BaAu [Pnma, no. 62] | SevenNet-l3i5 (machine-learned potential) | atomic volume: 35.0 A^3/atom [experiment: volume = 32.83 Å³/atom (diffraction)]
TiMoTaO6 [P-31c, no. 163], +3% [11-20] uniaxial strain | r²SCAN | atomic volume: 11.4 A^3/atom
rhombohedral MoS2 | rev-vdW-DF2 | atomic volume: 17.8 A^3/atom [experiment: volume = 17.68 Å³/atom (diffraction)]
Mn2Co4GeSb [P4/mmm, no. 123] | GGA-PBEsol | atomic volume: 12.2 A^3/atom